Computed values

r2SCAN predicts that LiRuSi2O6 (space group R3, #146) has a magnetic moment per atom of 0.1 μ_B/atom.
PBEsol gives TiW2Al6 (space group C222, #21) a volume of 16 Å3/atom.
HSE06 predicts that rorisite (CaFCl) (space group P4/nmm, #129) ((001) biaxial strain, ε_∥ = +2.4%, ε_⊥ = 0) (remark: without LO-TO splitting) has a highest-frequency Γ mode without LO–TO splitting of 324 cm-1.
PBEsol predicts that TaFe4Cd (space group F-43m, #216) has a bulk modulus B of 205 GPa.
PET-MAD-S 1.6 (machine-learned potential) gives Pb3Hg2S3Te2 (space group I-4m2, #119) a volume of 36 Å3/atom.
MACE-MPA-0 (machine-learned potential) gives PtCo2Ni9 (space group P4/mmm, #123) (at p = 4 GPa) a volume of 11 Å3/atom.
PBEsol predicts that Rb2Sc2P2S (space group I4/mmm) has an E_form of -1.0 eV atom⁻¹.
HSE06 gives SrTl2As2 (space group R-3m) a DOS within ~0.2 eV of E_F of 0.029 states/eV per atom.
rVV10 gives C4H6Cl10Sn4 (space group P-1, #2) an E_form of -0.6 eV atom⁻¹.
LDA gives rock-salt HgSe (initialized in the I4/mmm phase) a volume of 22 Å3/atom. When HgSe (F-43m) is measured, the volume is 28.15 Å³/atom (diffraction).
r2SCAN gives GdC2 (space group C2/m, #12) an E_form of -0.4 eV atom⁻¹. Experimentally, GdC2 (I4/mmm) has a formation enthalpy of -25 kcal/mol (298 K).
HSE06 predicts that Co3P2O8 (space group P-1, #2) (remark: doubtful: the cell isn't fully relaxed) has a magnetic moment per atom of 0.7 μ_B/atom.